Calculated properties

vdW-DF-cx predicts that CaAgBi [F-43m] has an isotropic aggregate VP of 3.454 km s⁻¹, a transverse elastic wave velocity in the polycrystal of 1.816 km s⁻¹ and a Debye characteristic temperature from elastic data of 201.5 K. Experiment gives CaAgBi (P63mc) a Debye temperature of 185 K (single crystal, calorimetric, low-temperature Cp/T fit with T^3 and T^5 terms).

r²SCAN+SOC gives Ru5Ge [P2/m] (-1% uniaxial strain along [010]) a mean density of states in a window of roughly ±0.2 eV centred on EF of 1.037 states/eV per atom, an E_strain of 0.999 meV per atom and a uniaxial normal stress (compression negative) of -2.354 GPa.

AM05 gives ordered Mo0.5W0.5Au5 [C2/m] a net magnetization of 0.11 Bohr magnetons per atom.

DFT (r2SCAN) gives ZrNi2Ag3 [P6/mmm] (on the lattice of ZrNi2Zn3) (remark: without LO-TO splitting) a highest-frequency Γ mode without LO–TO splitting of 443 cm^-1.

DFT (r2SCAN) predicts that LiNbOsPb [F-43m] (on the lattice of LiNbOsSn) has an average nearest-neighbor distance of 2.741 Å and a mean distance d_avg of the 8 nearest atoms from the Pb site of 2.741 Å.

DFT (PBEsol) gives Ag4PbSiS6 [Cm] a transverse elastic wave velocity in the polycrystal of 1.526 km s⁻¹ and a Debye characteristic temperature from elastic data of 182.1 K.

PET-OMAD-S (machine-learned potential) gives zinc-blende GaN a transverse elastic wave velocity in the polycrystal of 4.047 km s⁻¹ and a Debye characteristic temperature from elastic data of 595.6 K. As measured, GaN (P63mc) has a transverse speed of sound of 4.44 km/s (from the single-crystal elastic constants) and a Debye temperature of 600 K (298 K).

MACE-MPA-0 (machine-learned potential) gives Mg2Cd2HgTe5 [Imm2] a mean atomic volume of 36.0 Å^3/atom.

vdW-DF predicts that Hf2GeS4Se2 [Cm] (-1% uniaxial strain along [010]) has an E_strain of 0.866 meV per atom and a uniaxial normal stress (compression negative) of -1.098 GPa.

DFT (PBEsol) predicts that Ba2Bi2O2Te3 [C2/m] has a Debye characteristic temperature from elastic data of 182.7 K.

EV93 predicts that LaTaO4 [P4/nbm] has a computed band gap of 4.43 eV.

DFT (PBEsol) predicts that Ni2CuGa3 [P-3m1] (on the lattice of Ni2CuAl3) (remark: without LO-TO splitting) has a highest-frequency Γ mode without LO–TO splitting of 228 cm^-1.

DFT (LDA) predicts that Hf2Si [I4/mcm] (-1.2% biaxial strain in the (001) plane) has a mean density of states in a window of roughly ±0.2 eV centred on EF of 0.444 states/eV per atom, an E_strain of 5.361 meV per atom and a mean biaxial stress (tension positive) of -4.002 GPa.

vdW-DF predicts that MgV3N [Pm-3m] has a ΔEf of -0.41 eV per atom.

hybrid DFT (HSE06) predicts that BaCu2SiS4 [I-42m] has a computed band gap of 2.48 eV.

DFT (PBEsol) predicts that Ba2As [I4/mmm] has a unit-cell edge length c of 17.80 Å, a density of 5.425 g/cm³, an average nearest-neighbor distance of 3.309 Å, a min. Ba–1NN distance of 3.267 Å and a longest center-to-vertex distance in the Ba coordination polyhedron of 3.593 Å. When it is measured, a = 5.13, c = 17.36 Å (diffraction).